Simulation summary

Calculations on GaCr2VO6 (C2/c) with hybrid DFT (HSE06) yield a magnetic moment of 0.00 Bohr magnetons per atom.

Calculations on Hf4Si5Se (Cmcm) with DFT (r2SCAN) yield a mean atomic volume of 17.1 A^3/atom.

Calculations on AuThN (P4/nmm) with DFT (r2SCAN) yield a G-modulus of 21 GPa and a modulus of elasticity of 59 GPa.

Calculations on MgNb2O6 (I4_1/amd) with hybrid DFT (HSE06) yield a calculated lowest direct bandgap of 3.70 eV, a theoretical density of 4.45 g cm⁻³ and an E_compound − E_competing phases of 48 meV atom⁻¹. Measurements on MgNb2O6 (Pbcn) find an optical gap of 4.2 eV (single crystal, 15 K, optical absorption edge). Measurements on MgNb2O6 (columbite, Pbcn) find a density of 5.04 g/cm³.

Calculations on the (102) surface of Sr3LaZnRuO8 (Amm2) with DFT (r2SCAN) yield a surface energy γ of 1.05 J/m².

With DFT (r2SCAN), we obtain for Ti4N3 (C2/m) a G-modulus of 134 GPa and a modulus of elasticity of 337 GPa.

With hybrid DFT (HSE06), we obtain for SnIr2Te2S (P2_1) a calculated lowest direct bandgap of 1.29 eV.

With r2SCAN+U+rVV10, we obtain for CuAl2Si4O12 (P-1) a bulk modulus B0 of 57 GPa.

With DFT (r2SCAN), we obtain for the (101) surface of Ba2MgTe3 (Pnma) a surface energy γ of 0.38 J/m².

Calculations on ScMo3 (Fm-3m) with DFT (r2SCAN) yield a theoretical density of 8.42 g cm⁻³, an E_compound − E_competing phases of 157 meV atom⁻¹, a cohesive energy of 5.07 eV/atom and an electronic density of states at the Fermi level N(EF) of 0.94 per eV per atom.

Calculations on the (311) surface of Sc2Os (Fd-3m) with DFT (r2SCAN) yield a surface energy γ of 1.60 J/m².

Calculations on Zn8Al7SbAs8S8 (R3m) with DFT (r2SCAN) yield a calculated Eg (with SOC) of 0.71 eV.

With r2SCAN+rVV10, we obtain for periclase (MgO) a calculated lowest direct bandgap of 5.71 eV. Experiment gives it a band gap of 7.8 eV (direct).

Calculations on MgZr3N4 (I4/mmm) with DFT (r2SCAN) yield a formation enthalpy of -1.80 eV/atom.

With DFT (r2SCAN), we obtain for Nb2Co3Al (P63/mmc) a calculated band-gap energy of 0.00 eV.

With DFT (r2SCAN), we obtain for Li6Pt2Cu (R-3m) a theoretical density of 6.88 g cm⁻³, an E_compound − E_competing phases of -1 meV atom⁻¹, a cohesive energy of 3.14 eV/atom and an electronic density of states at the Fermi level N(EF) of 0.26 per eV per atom.

With r2SCAN+rVV10, we obtain for the MgCd2P2(01-11) surface (P-3m1) a VBM depth below vacuum of 4.50 eV.

With DFT (r2SCAN), we obtain for Os2Ir5Al8 (Cmmm) a mean atomic volume of 13.4 A^3/atom.

Calculations on Na2CuP (Cmcm) with hybrid DFT (HSE06) yield a calculated band-gap energy of 1.32 eV.

With evGW0 from r2SCAN, we obtain for Cs2LiGe3As (P2_13) a lowest direct quasiparticle bandgap at the evGW₀ level of 2.90 eV.

With hybrid DFT (HSE06), we obtain for LaAu3O6 (P-3m1) a calculated lowest direct bandgap of 3.57 eV.

Calculations on Ca3Ga2V3O12 (Ia-3d) with DFT (r2SCAN) yield a mean atomic volume of 11.8 A^3/atom.

Calculations on Na8CaZnW2N8 (C2) with hybrid DFT (HSE06) yield a calculated lowest direct bandgap of 2.82 eV, a calculated Eg (with SOC) of 2.78 eV, a theoretical density of 4.27 g cm⁻³ and an E_compound − E_competing phases of 27 meV atom⁻¹.

Calculations on Ni5AlTe2 (I4/mmm) with DFT (PBEsol) yield a bulk modulus B0 of 74 GPa.